At the RS-DDH level, AgAsF4 (space group P4/mmm) shows an optical absorption threshold at 10 per micron of 6.378 eV, a reflectivity R(λ = 589 nm) of 7.952 %, a n at 589 nm of 1.786, an extinction coefficient at 589 nm of 0.000, a n at 193 nm of 2.442 and an extinction coefficient at 193 nm of 0.182. At the SCAN+rVV10 level, rhombohedral Sr8SnPbO12 (space group R-3, No. 148) (ε_[11-20] = +2%, uniaxial) shows an optical absorption threshold at 10 per micron of 3.425 eV, a reflectivity R(λ = 589 nm) of 12.03 %, a n at 589 nm of 2.062, an extinction coefficient at 589 nm of 0.000, a n at 193 nm of 1.965 and an extinction coefficient at 193 nm of 0.909. At the HSE06 level, tetragonal Ba2ZrTiO6 (space group P4/mmm, No. 123) shows an optical absorption threshold at 10 per micron of 4.373 eV, a reflectivity R(λ = 589 nm) of 14.34 %, a n at 589 nm of 2.219, an extinction coefficient at 589 nm of 0.000, a n at 193 nm of 2.210 and an extinction coefficient at 193 nm of 0.562. At the HSE12s level, monoclinic Cs2CdSbH (space group P21/m, No. 11) shows an optical absorption threshold at 10 per micron of 2.166 eV, a reflectivity R(λ = 589 nm) of 29.00 %, a n at 589 nm of 3.308, an extinction coefficient at 589 nm of 0.280, a n at 193 nm of 1.425 and an extinction coefficient at 193 nm of 1.418. According to r2SCAN, Ba2ScBiZr2O9 (space group Cmmm) has an optical absorption threshold at 10 per micron of 3.005 eV, a reflectivity R(λ = 589 nm) of 18.79 %, a n at 589 nm of 2.530, an extinction coefficient at 589 nm of 0.000, a n at 193 nm of 2.223 and an extinction coefficient at 193 nm of 1.239. According to r2SCAN, chalcopyrite ZnSnP2 (space group I-42d, No. 122) (-1% (001) biaxial strain) has an optical absorption threshold at 10 per micron of 2.183 eV, a reflectivity R(λ = 589 nm) of 36.48 %, a n at 589 nm of 4.019, an extinction coefficient at 589 nm of 0.339, a n at 193 nm of 1.414 and an extinction coefficient at 193 nm of 2.549. At the evGW0@r2SCAN level, monoclinic SrAg2SnS3Se (space group P21, No. 4) shows an optical absorption threshold at 10 per micron of 2.863 eV, a reflectivity R(λ = 589 nm) of 21.78 %, a n at 589 nm of 2.750, an extinction coefficient at 589 nm of 0.021, a n at 193 nm of 2.353 and an extinction coefficient at 193 nm of 1.695. At the PBEsol level, orthorhombic In2GaAlN4 (space group Amm2, No. 38) shows an optical absorption threshold at 10 per micron of 2.480 eV, a reflectivity R(λ = 589 nm) of 21.38 %, a n at 589 nm of 2.660, an extinction coefficient at 589 nm of 0.372, a n at 193 nm of 2.294 and an extinction coefficient at 193 nm of 1.554. At the HSE06 level, hexagonal Sc2O3 (space group P63mc, No. 186) (external pressure of 12 GPa) shows an optical absorption threshold at 10 per micron of 3.758 eV, a reflectivity R(λ = 589 nm) of 14.75 %, a n at 589 nm of 2.247, an extinction coefficient at 589 nm of 0.000, a n at 193 nm of 2.840 and an extinction coefficient at 193 nm of 0.634. As measured, Sc2O3 (Ia-3) at ambient pressure has a refractive index of 1.9943 (single crystal, at 589.3 nm, small-prism refractometry). At the HSE06 level, monoclinic AgAlGeS4 (space group C2, No. 5) shows an optical absorption threshold at 10 per micron of 3.809 eV, a reflectivity R(λ = 589 nm) of 17.69 %, a n at 589 nm of 2.452, an extinction coefficient at 589 nm of 0.000, a n at 193 nm of 2.599 and an extinction coefficient at 193 nm of 1.421. According to mBJ, tetragonal AgH4WNTe4 (space group I-4, No. 82) has an optical absorption threshold at 10 per micron of 1.134 eV, a reflectivity R(λ = 589 nm) of 33.24 %, a n at 589 nm of 3.162, an extinction coefficient at 589 nm of 1.274, a n at 193 nm of 1.949 and an extinction coefficient at 193 nm of 1.467. According to PBEsol, scheelite LuVO4 (ε_[110] = +1%, uniaxial) has an optical absorption threshold at 10 per micron of 3.068 eV, a reflectivity R(λ = 589 nm) of 19.48 %, a n at 589 nm of 2.580, an extinction coefficient at 589 nm of 0.000, a n at 193 nm of 2.165 and an extinction coefficient at 193 nm of 1.062. According to evGW0@PBEsol, orthorhombic YSc3BN5 (space group Imm2, No. 44) has an optical absorption threshold at 10 per micron of 2.009 eV, a reflectivity R(λ = 589 nm) of 31.46 %, a n at 589 nm of 3.452, an extinction coefficient at 589 nm of 0.570, a n at 193 nm of 2.242 and an extinction coefficient at 193 nm of 1.413. At the SG4 level, rhombohedral RaPtCl6 (space group R-3m, No. 166) (-0.75% (0001) biaxial strain) shows an optical absorption threshold at 10 per micron of 2.392 eV, a reflectivity R(λ = 589 nm) of 21.99 %, a n at 589 nm of 2.756, an extinction coefficient at 589 nm of 0.154, a n at 193 nm of 1.798 and an extinction coefficient at 193 nm of 0.344. At the rev-vdW-DF2 level, LuCl3 (space group Pmmn) shows an optical absorption threshold at 10 per micron of 4.228 eV, a reflectivity R(λ = 589 nm) of 11.39 %, a n at 589 nm of 2.019, an extinction coefficient at 589 nm of 0.000, a n at 193 nm of 2.180 and an extinction coefficient at 193 nm of 0.662. At the r2SCAN level, triclinic BaAg2SnSe3Te (space group P1, No. 1) (-3% (001) biaxial strain) shows an optical absorption threshold at 10 per micron of 2.031 eV, a reflectivity R(λ = 589 nm) of 29.64 %, a n at 589 nm of 3.299, an extinction coefficient at 589 nm of 0.524, a n at 193 nm of 1.731 and an extinction coefficient at 193 nm of 1.957. According to LDA, monoclinic TiSeS4 (space group P2/m, No. 10) (ε_biax = -3.6% in the (100) plane, all other strains zero) has an optical absorption threshold at 10 per micron of 0.911 eV, a reflectivity R(λ = 589 nm) of 38.52 %, a n at 589 nm of 3.463, an extinction coefficient at 589 nm of 1.617, a n at 193 nm of 0.896 and an extinction coefficient at 193 nm of 2.041. At the PBEsol level, trigonal ScAl6GaN8 (space group P3m1, No. 156) shows an optical absorption threshold at 10 per micron of 3.883 eV, a reflectivity R(λ = 589 nm) of 16.96 %, a n at 589 nm of 2.401, an extinction coefficient at 589 nm of 0.000, a n at 193 nm of 2.863 and an extinction coefficient at 193 nm of 1.282. According to evGW0@r2SCAN, NaNCO (space group Pm) has an optical absorption threshold at 10 per micron of 9.111 eV, a reflectivity R(λ = 589 nm) of 4.479 %, a n at 589 nm of 1.537, an extinction coefficient at 589 nm of 0.000, a n at 193 nm of 1.696 and an extinction coefficient at 193 nm of 0.000. According to Hartree-Fock, monoclinic Li2CuSbS4 (space group Pc, No. 7) (-1% (001) biaxial strain) has an optical absorption threshold at 10 per micron of 9.055 eV, a reflectivity R(λ = 589 nm) of 8.656 %, a n at 589 nm of 1.834, an extinction coefficient at 589 nm of 0.000, a n at 193 nm of 2.012 and an extinction coefficient at 193 nm of 0.000. According to HSEsol, LuSeH (space group P-6m2) has an optical absorption threshold at 10 per micron of 3.701 eV, a reflectivity R(λ = 589 nm) of 25.07 %, a n at 589 nm of 3.005, an extinction coefficient at 589 nm of 0.000, a n at 193 nm of 2.541 and an extinction coefficient at 193 nm of 2.483. According to HSE06, tetragonal BeMnS2 (space group I-42d, No. 122) (external pressure of 3 GPa) has an optical absorption threshold at 10 per micron of 4.218 eV, a reflectivity R(λ = 589 nm) of 16.61 %, a n at 589 nm of 2.376, an extinction coefficient at 589 nm of 0.000, a n at 193 nm of 2.812 and an extinction coefficient at 193 nm of 0.687. According to HSE06, tetragonal Zn2Cd2SSe3 (space group P-421m, No. 113) (using the Mg2Zn2SSe3 cell parameters) has an optical absorption threshold at 10 per micron of 3.721 eV, a reflectivity R(λ = 589 nm) of 18.80 %, a n at 589 nm of 2.531, an extinction coefficient at 589 nm of 0.004, a n at 193 nm of 3.064 and an extinction coefficient at 193 nm of 1.646. At the GW (G0W0@PBE) level, HfSn4S4Se6 (space group P3m1) (-1% biaxial strain in the (0001) plane) shows an optical absorption threshold at 10 per micron of 2.458 eV, a reflectivity R(λ = 589 nm) of 29.45 %, a n at 589 nm of 3.368, an extinction coefficient at 589 nm of 0.126, a n at 193 nm of 2.604 and an extinction coefficient at 193 nm of 2.408. According to evGW@r2SCAN, cubic Na3SF (space group Pm-3m, No. 221) has an optical absorption threshold at 10 per micron of 6.157 eV, a reflectivity R(λ = 589 nm) of 6.106 %, a n at 589 nm of 1.656, an extinction coefficient at 589 nm of 0.000, a n at 193 nm of 2.092 and an extinction coefficient at 193 nm of 0.195. At the evGW0@r2SCAN level, monoclinic K4NaLiB2P4 (space group Cm, No. 8) shows an optical absorption threshold at 10 per micron of 3.956 eV, a reflectivity R(λ = 589 nm) of 13.58 %, a n at 589 nm of 2.167, an extinction coefficient at 589 nm of 0.000, a n at 193 nm of 1.819 and an extinction coefficient at 193 nm of 0.996. At the HLE17 level, Se (space group Cmcm) shows an optical absorption threshold at 10 per micron of 1.653 eV, a reflectivity R(λ = 589 nm) of 39.98 %, a n at 589 nm of 4.151, an extinction coefficient at 589 nm of 1.063, a n at 193 nm of 1.862 and an extinction coefficient at 193 nm of 0.375. When Se (amorphous) is measured, the refractive index is 2.5 (298 K, zero-frequency limit, electronic part only). At the r2SCAN level, cubic BaSrAgBi (space group F-43m, No. 216) shows an optical absorption threshold at 10 per micron of 0.713 eV, a reflectivity R(λ = 589 nm) of 33.01 %, a n at 589 nm of 3.264, an extinction coefficient at 589 nm of 1.143, a n at 193 nm of 0.834 and an extinction coefficient at 193 nm of 1.425. At the r2SCAN level, SiGe (space group P-4m2) (+1.5% biaxial strain in the (100) plane, other dimensions held) shows an optical absorption threshold at 10 per micron of 2.074 eV, a reflectivity R(λ = 589 nm) of 44.23 %, a n at 589 nm of 4.909, an extinction coefficient at 589 nm of 0.541, a n at 193 nm of 0.918 and an extinction coefficient at 193 nm of 2.712. According to PBEsol, cubic BaZrF6 (space group Fm-3m, No. 225) has an optical absorption threshold at 10 per micron of 7.440 eV, a reflectivity R(λ = 589 nm) of 3.199 %, a n at 589 nm of 1.436, an extinction coefficient at 589 nm of 0.000, a n at 193 nm of 1.664 and an extinction coefficient at 193 nm of 0.000. According to HSE06, cubic Li3AsO4 (space group P-43n, No. 218) (-3% (001) biaxial strain) has an optical absorption threshold at 10 per micron of 6.997 eV, a reflectivity R(λ = 589 nm) of 6.090 %, a n at 589 nm of 1.655, an extinction coefficient at 589 nm of 0.000, a n at 193 nm of 1.918 and an extinction coefficient at 193 nm of 0.002. At the mBEEF level, rhombohedral BaSrTl2I6 (space group R3, No. 146) (ε_[0001] = +4.5%, uniaxial) shows an optical absorption threshold at 10 per micron of 4.267 eV, a reflectivity R(λ = 589 nm) of 10.72 %, a n at 589 nm of 1.973, an extinction coefficient at 589 nm of 0.000, a n at 193 nm of 1.491 and an extinction coefficient at 193 nm of 1.212.